Computed values

* CoRh (112̄0) surface [P6̄m2, hexagonal], 6.5 Å thick film: GGA-PBEsol work function 4.54 eV
* ordered Ga₀.₅Al₁.₅O₃ [R3, rhombohedral], Pb_Ga, 1/4 substitution: WC (remark: doubtful) calculated widest gap near the Fermi level 2.086 eV [expt.: Ga0.5Al1.5O3 (alloy, R-3c): band gap 7.88 eV (film, XPS energy-loss onset)]
* Mg2SSe [R3m], neutral Mg vacancy (next to 1 S and 3 Se), 32-atom cell: r²SCAN+rVV10 net spin moment of the cell 2 μB, largest spin moment on one atom 0.382 μB
* Ru [Fm-3m], (311) surface, 11.5 Å film: GGA-PBE density of states within about 0.2 eV of the Fermi level 1.359 states/eV per atom
* Mg2SnGeO4 [Pm]: GGA-PBE calculated band gap 1.71 eV
* WGeSi [Fmm2, orthorhombic], neutral Si_Ge (next to 1 Ge, 4 Si and 5 W), 27-atom supercell: LDA density of states within about 0.4 eV of the Fermi level 0.211 states/eV per atom
* HfSSe [P2₁/m, monoclinic], two-dimensional crystal, 2-layer slab: WC electron affinity 5.14 eV
* Cu3Sn [P63/mmc], (0001) surface, 4.2 Å film: BLYP (remark: doubtful: it includes the strain energy of another functional's geometry) surface energy 0.29 J/m²
* Ge₂SiN₄ (010) surface [P2₁/m, monoclinic], 7.6 Å thick film: GGA-PBE calculated band gap 1.04 eV
* InAg₃S₂ [Ibam, orthorhombic]: PBE+D3(BJ) (remark: doubtful: it includes the strain energy of another functional's geometry) formation energy -0.02 eV per atom
* Fe₂KAs₂ (101) surface [I4/mmm, tetragonal], 3.6 Å thick film: GGA-PBE net magnetic moment 0.86 μB per atom
* AlInAg₂Se₄ [I4̄, tetragonal], Si_Al, 1/4 substitution: RPBE calculated widest gap near the Fermi level 0.666 eV, calculated gap between filled and empty levels 0.000 eV
* In₃Pd₂ [P3̄m1, trigonal], Zn_In (11-fold site), 1/18 substitution: GGA-PBE substitution energy 0.20 eV
* Ta3Nb [Fm-3m]: r²SCAN volume 18.1 Å³ per atom
* Cd5S3Se2 [R3m], Sb substituting for Se (site 1 of 2), 12.5% Sb: mBJ (remark: doubtful: the moment doesn't fit the electron count, so bands are partly filled on this k-mesh) net spin moment of the cell 0.778 μB, largest spin moment on one atom 0.227 μB
* C-type yttria, Mg_Y (site 2 of 2), 1/16 substitution: SevenNet-l3i5 (machine-learned potential) substitution energy 4.57 eV